{"compound": "Na2SrCoO4", "space_group": "I-4, #82", "system": "(1 0 0) surface, 14.2 Å film", "method": "DFT (r2SCAN)", "magnetization M [Bohr magnetons per atom]": 0.38}
{"compound": "FeCoNi", "space_group": "Pnma, #62", "experimental value": "Fe0.333Co0.333Ni0.333 (alloy, Fm-3m): saturation moment per atom 1.702 μB (5 K, SQUID magnetometry)", "method": "hybrid DFT (HSE06)", "magnetization M [Bohr magnetons per atom]": 1.81}
{"compound": "Co (cobalt metal)", "system": "slab model of the (0001) surface, about 10 Å thick", "method": "hybrid DFT (HSE06)", "magnetization M [Bohr magnetons per atom]": 1.84}
{"compound": "Li2NbVSe4", "space_group": "P-6m2", "system": "(11-20) surface, 3.4 Å film", "method": "DFT (r2SCAN)", "remark": "doubtful", "magnetization M [Bohr magnetons per atom]": 0.25}
{"compound": "TiCo2Si", "system": "slab model of the (110) surface, about 8 Å thick, with Ni for the outermost Co", "method": "hybrid DFT (HSE06)", "remark": "doubtful", "magnetization M [Bohr magnetons per atom]": 0.26}
{"compound": "Mn2As2O7", "space_group": "C2/m", "system": "(110) surface, 10.4 Å film", "method": "DFT (PBEsol)", "remark": "not the ground state", "magnetization M [Bohr magnetons per atom]": 0.91}
{"compound": "RuIr2Co", "space_group": "P4/mmm", "system": "(110) surface, 5.7 Å film", "method": "DFT (r2SCAN)", "remark": "doubtful", "magnetization M [Bohr magnetons per atom]": 0.47}
{"compound": "CrPt5", "space_group": "P4/mmm, #123", "system": "(1 0 1) surface, 10.6 Å film", "method": "DFT (PBEsol)", "remark": "doubtful: the cells may be in different spin or electronic states, so their differences needn't come from the stated change", "magnetization M [Bohr magnetons per atom]": 0.02}
{"compound": "GdIr2Si2", "space_group": "I4/mmm, #139", "system": "(1 0 0) surface, 4.0 Å film", "method": "hybrid DFT (HSE06)", "remark": "not the ground state", "magnetization M [Bohr magnetons per atom]": 1.50}
{"compound": "Cs2PuO2Cl4 (dicesium plutonyl tetrachloride)", "space_group": "C2/m, #12", "system": "(0 0 1) surface, 11.8 Å film", "method": "DFT (PBEsol)", "magnetization M [Bohr magnetons per atom]": 0.22}
{"compound": "ZnVO3", "space_group": "Pnma, #62", "system": "(1 0 0) surface, 10.2 Å film", "method": "DFT (PBEsol)", "magnetization M [Bohr magnetons per atom]": 0.20}
{"compound": "TiCo3", "space_group": "I4/mmm, #139", "method": "DFT (r2SCAN)", "remark": "doubtful", "magnetization M [Bohr magnetons per atom]": 0.88}
{"compound": "Co5NiGa6", "system": "slab model of the (010) surface, about 12 Å thick ({110} on the underlying cubic axes)", "method": "DFT (r2SCAN)", "remark": "doubtful", "magnetization M [Bohr magnetons per atom]": 0.24}
{"compound": "CuFeSb", "system": "slab model of the (11-20) surface, about 8 Å thick", "method": "DFT (PBEsol)", "magnetization M [Bohr magnetons per atom]": 0.79}
{"compound": "Sc4Co6InGa", "space_group": "P-3m1", "method": "rev-vdW-DF2", "remark": "doubtful", "magnetization M [Bohr magnetons per atom]": 0.09}
{"compound": "CsCeS2", "space_group": "R-3m, #166", "system": "(11-20) surface, 4.2 Å film", "method": "vdW-DF-cx+SOC", "magnetization M [Bohr magnetons per atom]": 0.24}